| Crystal | Symmetry | Case | Method | Remark | Result | experiment |
|---|---|---|---|---|---|---|
| AlCoTi (100) surface | I4mm, No. 107 | t_film = 4.2 Å | BEEF-vdW | - | magnetic moment per atom 0.54 μ_B/atom | - |
| potassium hexafluoroiridate(V) | R-3m, No. 166 | - | PBEsol | - | elastic stiffness c44 5.13 GPa; Voigt-Reuss-Hill Poisson ratio ν_VRH 0.340; longitudinal wave velocity of the polycrystalline aggregate 2.322 km s⁻¹; S-wave velocity of the polycrystalline material 1.143 km s⁻¹; ΘD (elastic) 153.6 K | - |
| AlB2P2As (100) surface | I-4m2, No. 119 | t_film = 3.4 Å | HSE12 | - | computed smallest direct gap 2.460 eV | - |
| ZnCuHfMg | F-43m, No. 216 | Hf_Cu× defect, 32 atoms per supercell | mBEEF | - | electronic DOS in a window of about ±0.4 eV centered on the Fermi energy 0.434 states/eV per atom | - |
| Ag5Cu | Amm2 | - | r2SCAN+SOC | - | electronic DOS in a window of about ±0.4 eV centered on the Fermi energy 0.273 states/eV per atom | - |
| rhombohedral tetraaluminium tricarbide | - | Na_Al defect (1-fold site), x_Na = 6.25% | r2SCANh | doubtful: the moment doesn't fit the electron count, so bands are partly filled on this k-mesh | computed largest energy gap near the Fermi level 1.716 eV; computed HOMO-LUMO gap 0.000 eV; total spin magnetic moment of the cell 0.750 μ_B; max. atomic spin moment ms 0.287 μ_B | undoped Al4C3 (R-3m): band gap 2.3 eV (single crystal, optical absorption) |
| NiCoSi4 | Pmmn, No. 59 | C_i× defect, 24 atoms per supercell | PBEsol | - | electronic DOS in a window of about ±0.4 eV centered on the Fermi energy 0.230 states/eV per atom | - |
| PtFr2Cl6 | Fm-3m, No. 225 | - | r²SCAN | - | computed largest energy gap near the Fermi level 2.325 eV; computed HOMO-LUMO gap 2.325 eV | - |
| Sc2Se2Te | Immm, No. 71 | Bi_Te defect, substitution level 1/9 | PBEsol | doubtful: the moment doesn't fit the electron count, so bands are partly filled on this k-mesh | total spin magnetic moment of the cell 0.750 μ_B; max. atomic spin moment ms 0.239 μ_B | - |
| AgY4 (101) surface | I4/mmm, No. 139 | t_film = 6.9 Å | WC | - | work function Φ 2.13 eV | - |
| Pb3SnSe4 | Cmmm | - | optB86b-vdW | - | formation energy -0.56 eV atom⁻¹ | - |
| ordered W0.0625Mo0.9375 | Cmmm, No. 65 | - | r²SCAN | - | electronic DOS in a window of about ±0.4 eV centered on the Fermi energy 0.596 states/eV per atom | - |
| InCuAg2Se4 (100) surface | I-42m, No. 121 | t_film = 3.6 Å | PET-OMAD-S (machine-learned potential) | - | surface energy γ 0.26 J/m2 | - |
| Ag2CuSnS4 | I-4 | Bi substituting for Sn, 1 in 4 | r²SCAN | - | substitution energy E_sub 1.11 eV | - |
| CoZr2Sc (100) surface | Pnma, No. 62 | t_film = 9.2 Å | PBEsol | - | surface energy γ 1.92 J/m2 | - |
| ordered Sr2Zn0.5Cd0.5O3 | C2/m, No. 12 | - | MACE-MPA-0 (machine-learned potential) | doubtful: the cell and its end members may not have kept one structure | ΔE_mix vs. Immm Sr2ZnO3 and Immm Sr2CdO3 -1.262 meV/atom | - |
| Sn2InSbTe5 | P21 | sheet, 2 layers | optPBE-vdW | - | electron affinity (EA) 3.80 eV | - |
| Li4NaNBr2 | R-3m, No. 166 | Va_Li× defect (6-fold site), 32 atoms per supercell | PBEsol | - | total spin magnetic moment of the cell 1 μ_B; max. atomic spin moment ms 0.337 μ_B | - |
| Ga3Al3Co5 | Imm2, No. 44 | - | MACE-MPA-0 (machine-learned potential) | - | mean atomic volume 12.5 Å³ per atom | - |
| RhIrMnTa | I-4m2, No. 119 | Rh_Ir× defect, 32 atoms per supercell | GAM | - | electronic DOS in a window of about ±0.4 eV centered on the Fermi energy 0.781 states/eV per atom; total spin magnetic moment of the cell 0.001 μ_B; max. atomic spin moment ms 3.504 μ_B | - |
| Sc6SiSe3S2 | C2/m, No. 12 | - | r2SCAN+D3(BJ) | - | electronic DOS in a window of about ±0.4 eV centered on the Fermi energy 0.442 states/eV per atom | - |
| AlY3N | Pm-3m, No. 221 | Ge_Al defect, substitution level 1/7 | HSE06 | - | substitution energy E_sub -0.29 eV | - |
| iridium(IV) oxide | - | film with its surfaces parallel to the (100) planes, roughly 9 Å in thickness, outermost O sites occupied by Se | r²SCAN | - | work function Φ 5.13 eV | - |
| Tl2InTiCl6 | R-3 | - | r²SCAN | - | a-axis lattice constant 7.899 Å; c 16.32 Å | - |